{"compound": "TiNb₂Mo₃", "space_group": "Cmmm, No. 65", "method": "PBEsol+DMFT", "largest persistent d-electron local moment in the paramagnet [μB]": 0.134, "largest instantaneous d-shell moment m_inst [μB]": 1.767, "quasiparticle mass enhancement": 1.128}
{"compound": "TmNiGe", "space_group": "P6₃/mmc, No. 194", "method": "GGA-PBEsol", "E_form [eV/atom]": -0.69}
{"compound": "Chevrel-phase UMo₆S₈", "system": "+2% (101̄0) biaxial strain", "method": "GGA-PBEsol", "V/N [Å^3/atom]": 17.5}
{"compound": "dinickel boride", "space_group": "I4/mcm, No. 140", "method": "PET-OMAD-S (machine-learned potential)", "V/N [Å^3/atom]": 8.5, "experiment": "volume = 8.82 Å³/atom (diffraction)"}